Simulation summary

Q: What does PBE give for B3 Gd1 Mo1 [P21/m, No. 11]?
A: The largest atomic moment is 6.92 μB, the magnetisation is 0.00 T, the size of the spin polarisation at Fermi level is 0.0 % and the lead of parallel spins over the best other order is -3 meV per magnetic atom.

Task: estimate the the Hubbard-I limit (on PBEsol, with multiplets scaled to measurement) result for Eu1 K1 O3 Pd1 [C2/m, No. 12].
Answer: charge-transfer energy from the filled bands to the 4f shell 2.09 eV and valence of the lanthanide in the Hubbard-I limit 3